Q: What does r2SCAN meta-GGA give for CrMnRh2 [P4/mmm]?
A: The states at the Fermi level is 1.08 per eV per atom.

Task: estimate the r2SCAN meta-GGA result for LaHg3 [P6_3/mmc].
Answer: calculated band gap 0.00 eV

Task: estimate the r²SCAN+rVV10 result for Tl2SeS [Fmmm].
Answer: band centre from the valence band top (filled shells, S 3p) -2.51 eV

Experiment gives Si (Fd-3m) an electron mass of 0.26 mₑ (a conductivity mass).
Q: What does r2SCAN meta-GGA give for open-framework silicon (Si24) [Cmcm]?
A: The electron mass (along a) is 0.12 m_e, the electron mass (along c) is 0.94 m_e and the electron mass (along b) is 2.4 m_e.

Q: What does r2SCAN meta-GGA give for TaNbMo4 [Cmmm]?
A: The shear modulus is 110 GPa, the Young's modulus is 287 GPa, the Poisson ratio is 0.31, the density is 11.1 g/cm³, the hydrostatic bulk modulus is 247 GPa and the universal anisotropy index is 0.24.

Task: estimate the r2SCAN meta-GGA result for Sm2Mn3Sb4S12 [P-1].
Answer: electrons per atom (filled shells, Sm 5d) 1.8, electrons per atom (filled shells, Mn 3d) 5.3, band centre from the valence band top (filled shells, Mn 3d) -2.85 eV, electrons per atom (filled shells, Sb 5s) 1.9, band centre from the valence band top (filled shells, Sb 5s) -8.47 eV and electrons per atom (filled shells, Sb 5p) 2.3

Q: What does HSE06 hybrid DFT give for Tl3Bi3NpS8 [R-3m]?
A: The calculated band gap is 1.21 eV.

Task: estimate the r2SCAN meta-GGA result for Mg6AgGa2 [C2/m].
Answer: interband ε2 (3 eV) 6.5 and interband ε2 (5 eV) 1.2

Task: estimate the r2SCAN meta-GGA result for BaAlNbO5 [C2/c].
Answer: formation energy -3.17 eV per atom

Q: What does r2SCAN meta-GGA give for Ba2Ga3Al4Ge [P-4m2]?
A: The field gradient Vzz (Ba) is 3.10 ×10²¹ V/m², the field gradient's asymmetry (Ba) is 0.56, the quadrupole coupling size (Ba) is 17.7 MHz, the highest NQR line (Ba) is 9.29 MHz, the field gradient Vzz (Ge) is -10.5 ×10²¹ V/m² and the field gradient's asymmetry (Ge) is 0.00.

Q: What does r²SCAN+U give for Sr2La2Cu3FeO10 [Pbam]?
A: The formation energy is -2.35 eV per atom.

Q: What does r²SCAN+rVV10 give for TeSe [P1]?
A: The shear modulus is 13.9 GPa, the Young's modulus is 34.7 GPa, the Poisson ratio is 0.25, the density is 5.69 g/cm³, the hydrostatic bulk modulus is 18.4 GPa and the universal anisotropy index is 5.4.